First-principles data

Calculations on MgZn₄O₅ [I4̄, tetragonal] with HSE06 yield a calculated Eg of 2.9 eV. In experiments on Zn0.8Mg0.2O (alloy, wurtzite, P63mc), the optical gap is 3.75 eV (film, 300 K, nominal composition, Mg fraction 0.1725 by EDX, Tauc plot of absorption).
Calculations on Al₂SeSI₂ [P1̄, triclinic] with BEEF-vdW (remark: doubtful) yield a direction-averaged hole mass mh (harmonic mean) of 1.052 mₑ.
With PET-MAD-S 1.6 (machine-learned potential), we obtain for Ga₅P₄Sb [Imm2, orthorhombic] an E_form of -0.4 eV atom⁻¹.
Calculations on NiSi₂ [Cmce, orthorhombic] with PET-OMat-S (machine-learned potential) yield an E_form of -0.3 eV atom⁻¹. In the lab, NiSi2 (CaF2 type, Fm-3m) shows a formation enthalpy of -20.7 kcal/mol.
Calculations on CdO [Fm-3m] (+1.6% biaxial strain in the (001) plane) with r²SCAN (remark: without LO-TO splitting) yield a maximum zone-center phonon frequency (no LO-TO splitting) of 309 1/cm. In experiments on unstrained CdO (rocksalt, Fm-3m), the highest zone-centre phonon is 262 cm⁻¹ (infrared measurements).
With HSE06, we obtain for La2YNi2 [Cmmm] a calculated Eg of 0.0 eV.
Calculations on CdAu₂Al [P4/mmm, tetragonal] with PBEsol yield an elastic constant C13 of 117.1 GPa, an elastic constant C33 of 189.6 GPa, an elastic constant C44 of 41.57 GPa, a νH of 0.422, a polycrystalline longitudinal sound velocity of 3.415 km s⁻¹ and an isotropic aggregate VS of 1.253 km s⁻¹.
Calculations on Cu3Ir4Si2 [P-3m1] with HISS yield a density of electronic states g(E) within roughly 0.2 eV on either side of the Fermi level of 0.316 states/eV per atom.
Calculations on HfSSe [P3m1, trigonal] with r²SCAN+D3(BJ) (remark: without LO-TO splitting) yield a maximum zone-center phonon frequency (no LO-TO splitting) of 324 1/cm.
Calculations on Pb₅S₂Se₂Te [R3m, rhombohedral] (-2% uniaxial strain along [0001]) with PBEsol yield a lowest optical phonon frequency at Γ (imaginary shown as negative) of 31.28 1/cm.
Calculations on NbRuAl₂ [P4/mmm, tetragonal] with HSE06 yield an E_form of -0.7 eV atom⁻¹.
With r²SCAN, we obtain for Ti3AuRh2 [P4/mmm] an average volume per atom of 16 Å³ per atom.
With PBEsol, we obtain for LaInTe₂ [Amm2, orthorhombic] a lattice constant a of 4.633 angstrom, a unit-cell edge length b of 4.368 angstrom, a lattice parameter c of 11.87 angstrom, a ρ of 7.036 g/cm^3 and a mean distance to the closest neighbouring atom of 3.039 angstrom.
Calculations on Al₄AsSb₃ [Amm2, orthorhombic] (at 3 GPa) with r²SCAN yield a lowest optical phonon frequency at Γ (imaginary shown as negative) of 49.12 1/cm, an average lattice thermal conductivity at 300 K of 40.20 W m-1 K-1 and an isotopically pure lattice thermal conductivity κ_pure at 300 K, averaged over x, y and z of 41.05 W m-1 K-1.
With PBEsol, we obtain for antiperovskite Co₃ZnC a lowest optical phonon frequency at Γ (imaginary shown as negative) of 165.8 1/cm.
With PBEsol, we obtain for Al₂InP₃ [P6₃22, hexagonal] (-3.6% biaxial strain in the (10-10) plane) (remark: doubtful) a lowest optical phonon frequency at Γ (imaginary shown as negative) of 27.75 1/cm.